Computed values

Q: What does HSE06+D3(BJ) give for AsS2 (space group C2/m) (on the lattice of SbS2)?
A: The theoretical band gap E$_{g}$ is 1.6 eV.

Q: What does HSEsol+SOC give for Sr$_{2}$OI$_{2}$ (space group Ibam, No. 72) (+1% (100) biaxial strain)?
A: The theoretical band gap E$_{g}$ is 4.0 eV.

Task: estimate the GGA-PBEsol result for Ta$_{2}$O$_{5}$ (space group Pmmn, No. 59) (+2% uniaxial deformation along [001], cell otherwise fixed).
Answer: theoretical band gap E$_{g}$ 2.5 eV
When unstrained Ta2O5 (phase not stated) is measured, the band gap is 3.9 eV.

Q: What does HSE give for Au2CaSiSe2Te2 (space group C2) (remark: doubtful: the cell's symmetry or starting geometry may have kept it from a lower structure)?
A: The theoretical band gap E$_{g}$ is 0.8 eV.

Q: What does r²SCAN+SOC give for InGa$_{2}$Al$_{3}$Sb$_{6}$ (space group P3m1, No. 156) ((11$\bar{2}$0) biaxial strain, ε$_{∥}$ = +2%, ε$_{⊥}$ = 0) (remark: doubtful: the gap is so narrow that the bands may be crossed or inverted)?
A: The theoretical band gap E$_{g}$ is 0.0 eV.

Task: estimate the GW (G0W0 from r²SCAN) result for RbSnSe2F (space group #11).
Answer: theoretical band gap E$_{g}$ 2.3 eV

Q: What does evGW0@PBEsol give for Ca3Ga2O6 (space group I4/mmm) (at 9 GPa)?
A: The theoretical band gap E$_{g}$ is 3.9 eV.

Q: What does GGA-PBEsol give for Ga$_{4}$AlBN$_{6}$ (space group R3, No. 146) (at 2 GPa)?
A: The theoretical band gap E$_{g}$ is 2.7 eV.

Q: What does DFT-LDA give for Ag$_{3}$Au$_{3}$Zn$_{4}$ (space group C2/m, No. 12)?
A: The theoretical band gap E$_{g}$ is 0.0 eV.

Q: What does DSH give for S (space group P3$_{2}$21, No. 154) (remark: doubtful: the cells may differ in a second way, such as a distortion that only some of them made, so their differences needn't come from the stated change)?
A: The theoretical band gap E$_{g}$ is 4.2 eV.
In the lab, S (Fddd) shows a band gap of 2.6 eV (300 K).

Q: What does HISS give for alpha-B (space group R-3m) (-2.4% biaxial strain in the (0001) plane)?
A: The theoretical band gap E$_{g}$ is 1.8 eV.
When unstrained B (β-B, R-3m) is measured, the band gap is 1.5 eV.

Q: What does TASK give for Cu3PSSe3 (space group Cm)?
A: The theoretical band gap E$_{g}$ is 0.7 eV.

Q: What does rVV10 give for Hg$_{3}$As$_{2}$BrCl (space group P1, No. 1)?
A: The theoretical band gap E$_{g}$ is 0.5 eV.

Task: estimate the DD-PBE0 result for Ra$_{4}$SbP$_{3}$H$_{4}$ (space group R3m, No. 160).
Answer: theoretical band gap E$_{g}$ 1.6 eV

Q: What does r²SCAN+rVV10 give for CsRbAgSb (space group P21/m)?
A: The theoretical band gap E$_{g}$ is 1.3 eV.

Q: What does DD-r²SCANH give for BaPbSn$_{2}$F$_{8}$ (space group Imm2, No. 44)?
A: The theoretical band gap E$_{g}$ is 6.0 eV.

Q: What does AM05 give for Ga$_{4}$PAsSb$_{2}$ (space group Pmm2, No. 25) (remark: doubtful: the gap is so narrow that the bands may be crossed or inverted)?
A: The theoretical band gap E$_{g}$ is 0.0 eV.

Q: What does r²SCAN+SOC give for Sr2MgAg (space group R3m)?
A: The theoretical band gap E$_{g}$ is 0.0 eV.

Q: What does r²SCAN+D3(BJ) give for BAs (space group R-3m) (on the lattice of BP)?
A: The theoretical band gap E$_{g}$ is 0.6 eV.
Experiment gives unstrained BAs (zincblende, F-43m) a band gap of 1.83 eV (single crystal, UV-Vis transmission).

Q: What does HSE give for InAl$_{2}$NP$_{2}$ (space group I$\bar{4}$m2, No. 119) ([100], [001] shear strain component = +0.75%)?
A: The theoretical band gap E$_{g}$ is 1.1 eV.

Task: estimate the vdW-DF-C09 result for GaAl$_{2}$NP$_{2}$ (space group P3m1, No. 156) (remark: doubtful: the gap is so narrow that the bands may be crossed or inverted).
Answer: theoretical band gap E$_{g}$ 0.1 eV

Q: What does MS-PBEl give for Y$_{3}$Au$_{3}$Ag$_{3}$Al$_{2}$Ga (space group Imm2, No. 44)?
A: The theoretical band gap E$_{g}$ is 0.0 eV.

Q: What does HSE give for HgCN$_{2}$ (space group R$\bar{3}$m, No. 166)?
A: The theoretical band gap E$_{g}$ is 1.8 eV.

Q: What does r²SCAN give for Tl$_{4}$SiGe$_{3}$P$_{4}$ (space group Cm, No. 8)?
A: The theoretical band gap E$_{g}$ is 0.0 eV.